{"compound": "AuNa3", "space_group": "Cmme, no. 67", "system": "wavelength: 633, thickness: 10", "method": "DFT (PBEsol)", "minimum principal-axis plasma energy ħω_p,min [eV]": 4.31, "photon-energy span of the hyperbolic band [eV]": 0.00}
{"compound": "InZnAsTe", "space_group": "Pmn2_1, no. 31", "method": "hybrid DFT (HSE06)", "calculated minimum direct energy gap [eV]": 1.24}
{"compound": "ZrNF", "space_group": "R-3m, no. 166", "method": "r2SCAN+D4", "lowest optical phonon frequency at Γ [cm^-1]": 161, "maximum zone-center phonon frequency with LO-TO splitting [cm^-1]": 747, "smallest principal static dielectric constant": 16.24}
{"compound": "CdHSI", "space_group": "Pmn2_1, no. 31", "method": "DFT (r2SCAN)", "max. Brillouin FOM (n⁷p²/ρv) [10⁻⁹ m² s/kg]": 2983.6, "mean refractive index change per unit pressure [10⁻³ per GPa]": 85.30, "maximum stress-optic constant C [per TPa]": 74.2, "highest AO figure of merit for longitudinal acoustic waves [10⁻¹⁵ s³/kg]": 307.38}
{"compound": "HgZnCr2O8", "space_group": "C2/m", "method": "r2SCAN+rVV10", "density [g/cm³]": 5.26, "energy relative to competing phases [meV/atom]": 1, "cohesive energy (E_coh) [eV per atom]": 4.31}
{"compound": "KBr2ClO2", "space_group": "C2, no. 5", "method": "DFT (r2SCAN)", "high-frequency dielectric constant": 4.24, "lowest optical phonon frequency at Γ [cm^-1]": -55, "maximum zone-center phonon frequency with LO-TO splitting [cm^-1]": 881}
{"compound": "GeF2·H2O", "space_group": "P2_1, no. 4", "method": "hybrid DFT (HSE06)", "calculated band gap [eV]": 5.60}
{"compound": "Sn2CsIBr4", "space_group": "I4/mcm, no. 140", "method": "r2SCAN+rVV10", "electron density-of-states effective mass [m_0]": 0.97, "effective electron mass m_n* in the direction of lowest mass [m_0]": 0.18, "interband spacing to the next-higher band at the electron band edge [eV]": 1.00, "hole density-of-states effective mass [m_0]": 4.65, "hole effective mass in the lightest direction [m_0]": 1.41, "largest principal effective mass of holes [m_0]": 5.03}
{"compound": "Mg5CuHg3", "space_group": "P63/mcm", "method": "DFT (r2SCAN)", "mean atomic volume [A^3/atom]": 19.6}
{"compound": "Mg4Li7N5", "space_group": "R3m, no. 160", "method": "DFT (r2SCAN)", "density [g/cm³]": 2.18, "energy relative to competing phases [meV/atom]": 21, "cohesive energy (E_coh) [eV per atom]": 3.29}
{"compound": "NaAsP2Se3S3", "space_group": "R3", "method": "DFT (r2SCAN)", "mean atomic volume [A^3/atom]": 25.0}
{"compound": "La3CuSnS7", "space_group": "P63", "method": "hybrid DFT (HSE06)", "calculated band gap [eV]": 2.87}
{"compound": "chalcopyrite SnZnAs2", "system": "start: r²SCAN", "method": "G0W0@r2SCAN", "minimum direct G0W0 band gap (r2SCAN starting point) [eV]": 0.61, "minimum direct gap minus fundamental gap from G0W0 on top of r2SCAN [eV]": 0.00, "observed": "band gap 0.73 eV (chalcopyrite, 300 K)"}
{"compound": "α-AlLiO2", "system": "gap: HSE06, wavelength: 589, thickness: 500", "method": "an independent-particle absorption spectrum (r2SCAN, shifted to HSE06's gap)", "ν_d": 88.7}
{"compound": "Heusler SnPd2Lu", "method": "DFT (r2SCAN)", "mean atomic volume [A^3/atom]": 18.6, "observed": "volume 18.34 Å³/atom (diffraction)"}
{"compound": "BaIn2Pb2", "space_group": "I4/mmm", "method": "DFT (PBEsol)", "density [g/cm³]": 7.91, "total density of states (TDOS) at E_F [per eV per atom]": 0.39}
{"compound": "Cu3Na3As2", "space_group": "R-3m, no. 166", "method": "DFT (r2SCAN)", "heat of formation [eV per atom]": -0.38}
{"compound": "AlHgCuBr6", "space_group": "C2, no. 5", "method": "hybrid DFT (HSE06)", "calculated minimum direct energy gap [eV]": 2.59}
{"compound": "GaTl3Ba2", "space_group": "P3m1, no. 156", "method": "DFT (r2SCAN)", "net spin moment [μB/atom]": 0.00}
{"compound": "InC2N3", "space_group": "P-1, no. 2", "method": "DFT (r2SCAN)", "high-frequency dielectric constant": 5.45}
{"compound": "AlSr2SbO6", "space_group": "I4/mmm, no. 139", "method": "DFT (r2SCAN)", "electron effective mass m* [m_0]": 0.34}
{"compound": "RhMg2Sb", "space_group": "F-43m, no. 216", "method": "DFT (r2SCAN)", "density [g/cm³]": 6.35, "cohesive energy (E_coh) [eV per atom]": 3.13, "total density of states (TDOS) at E_F [per eV per atom]": 0.199}
{"compound": "zinc blende GaP", "space_group": "F-43m, no. 216", "system": "carriers: holes", "method": "a thermal average over PBEsol's bands (fitted to HSE06's, with spin-orbit coupling)", "hole conductivity effective mass (HSE06 bands) [m_0]": 0.494}
{"compound": "V2HgO6", "space_group": "P-1, no. 2", "method": "GW (G0W0@r2SCAN)", "calculated band gap [eV]": 3.99}
{"compound": "BeZrB", "space_group": "P6_3/mmc, no. 194", "method": "DFT (r2SCAN)", "mean atomic volume [A^3/atom]": 11.7}
{"compound": "Al2MgS4", "space_group": "I-4, no. 82", "method": "r2SCAN, quasi-harmonic to first order", "r2SCAN-calculated average linear thermal expansivity at T = 300 K [10⁻⁶/K]": 6.2, "r²SCAN mean coefficient of linear thermal expansion (CLTE) between 300 and 1000 K [10⁻⁶/K]": 7.3, "mode-averaged Grüneisen parameter at 300 K calculated with the r²SCAN functional": 0.52}
{"compound": "GaPtTh", "space_group": "P-62m, no. 189", "method": "DFT (PBEsol)", "density [g/cm³]": 13.31, "total density of states (TDOS) at E_F [per eV per atom]": 0.37}
{"compound": "beta-SnB4O7", "method": "r2SCAN+rVV10", "mean atomic volume [A^3/atom]": 8.4}
{"compound": "AgBiS2", "space_group": "R-3m", "method": "r2SCAN+D4", "mean atomic volume [A^3/atom]": 21.9, "observed": "AgBiS2 (P-3m1): volume 22.79 Å³/atom (diffraction)"}
{"compound": "LuKO2", "space_group": "R-3m, no. 166", "method": "DFT (r2SCAN)", "net spin moment [μB/atom]": 0.00}
{"compound": "AuBaSi3", "space_group": "I4mm, no. 107", "method": "DFT (r2SCAN)", "density [g/cm³]": 6.74, "energy relative to competing phases [meV/atom]": 65, "cohesive energy (E_coh) [eV per atom]": 4.28, "total density of states (TDOS) at E_F [per eV per atom]": 0.23}
{"compound": "AlScC", "space_group": "Cmcm, no. 63", "method": "PBEsol with the coupling to phonons", "Sommerfeld coefficient [mJ/(mol K²)]": 1.04}